Computed values

HSE06@PBE gives demicheleite-(Cl) (BiSCl) a calculated maximum bandgap in the neighbourhood of the Fermi energy of 2.441 eV and a calculated gap between the highest occupied and lowest unoccupied levels of 2.441 eV. Experimentally, BiSCl (Pnma) has a band gap of 1.89 eV (experimental value quoted from Springer Materials). DD-RSH-CAM gives a neutral O vacancy (site 3 of 3) in Sr2TiPbO6 (P21/c) (40-atom cell) a calculated maximum bandgap in the neighbourhood of the Fermi energy of 3.210 eV and a calculated gap between the highest occupied and lowest unoccupied levels of 3.210 eV. M05 gives Mg2C (Fm-3m) a calculated maximum bandgap in the neighbourhood of the Fermi energy of 1.821 eV and a calculated gap between the highest occupied and lowest unoccupied levels of 1.821 eV. r²SCAN50 predicts that a nickel-for-lead substitution in rocksalt PbS (1 in 16) has a calculated maximum bandgap in the neighbourhood of the Fermi energy of 3.069 eV, a calculated gap between the highest occupied and lowest unoccupied levels of 3.069 eV, a M_tot per cell of 2 μ_B and a maximum site-projected spin moment of 1.801 μ_B. In the lab, undoped PbS (Fm-3m) shows a band gap of 0.42 eV (300 K). SCAN+rVV10 gives a copper-for-calcium substitution in scheelite-type CaMoO4 (1 in 4) a calculated maximum bandgap in the neighbourhood of the Fermi energy of 1.658 eV and a calculated gap between the highest occupied and lowest unoccupied levels of 1.313 eV. Experiment gives undoped CaMoO4 (I41/a) a band gap of 3.87 eV (powder, optical band gap). r²SCAN+D3(BJ)-ATM predicts that Ga8BiSe7 (Aem2, orthorhombic) (far pair) (remark: doubtful) has a calculated maximum bandgap in the neighbourhood of the Fermi energy of 0.910 eV. M06 predicts that neutral interstitial helium in ordered K3OCl0.5Br0.5 (Cmmm, orthorhombic) (30-atom cell) has a calculated maximum bandgap in the neighbourhood of the Fermi energy of 2.907 eV and a calculated gap between the highest occupied and lowest unoccupied levels of 2.907 eV. GAM gives a tellurium-for-germanium substitution (site 2 of 2) in GeS2 (Fdd2, orthorhombic) (1 in 12) a calculated maximum bandgap in the neighbourhood of the Fermi energy of 2.378 eV and a calculated gap between the highest occupied and lowest unoccupied levels of 2.378 eV. As measured, undoped GeS2 (phase not stated) has a band gap of 3.4 eV. PBEsol predicts that an indium-for-boron substitution in Ga3BP4 (Amm2, orthorhombic) (1 in 4) has a calculated maximum bandgap in the neighbourhood of the Fermi energy of 1.065 eV and a calculated gap between the highest occupied and lowest unoccupied levels of 1.065 eV. HSE06 gives a neutral cadmium-site vacancy (site 1 of 3) in ordered Cd0.375Zn0.625Se (Pmm2, orthorhombic) (32-atom cell) a calculated maximum bandgap in the neighbourhood of the Fermi energy of 1.811 eV and a calculated gap between the highest occupied and lowest unoccupied levels of 0.000 eV. r²SCAN+D3(BJ) gives neutral interstitial tellurium in ordered HfSe1.25Te0.75 (Pm, monoclinic) (24-atom cell) a calculated maximum bandgap in the neighbourhood of the Fermi energy of 0.377 eV and a calculated gap between the highest occupied and lowest unoccupied levels of 0.377 eV. r²SCAN50 predicts that a neutral Mo vacancy (next to 4 S and 2 Te) in Mo2S3Te (C2/m) (24-atom cell) (remark: doubtful) has a calculated maximum bandgap in the neighbourhood of the Fermi energy of 2.288 eV and a calculated gap between the highest occupied and lowest unoccupied levels of 2.288 eV.